Compound; Symmetry; Case; Functional; Remark; Result; experiment
2H-tin(IV) sulfide; -; point defect Al(Sn), biaxial ε_∥ = -1.2% on (0001), doping level 1/9; r2SCAN+D3(BJ); doubtful: it includes the strain energy of another functional's geometry; substitution energy E_sub -0.3 eV; -
ZnP2O6; C2/c; -; PET-OMat-S (machine-learned potential); -; volume 12 Å^3/atom; volume = 11.31 Å³/atom (diffraction)
orthorhombic Cu2NiSn(100) surface; Pmn21; 6.4 Å slab; PBE; doubtful: it includes the strain energy of another functional's geometry; E_surf 1.2 J/m2; -
AgCuAl2; P2/m; Ge substituting for Al (next to 2 Ag, 6 Al and 4 Cu), under +2.4% of biaxial strain in the (001) plane (on the ordered crystal's own axes), 6.25% Ge; PBE; -; electronic density of states near the Fermi level (within about 0.4 eV) 0.336 states/eV per atom; -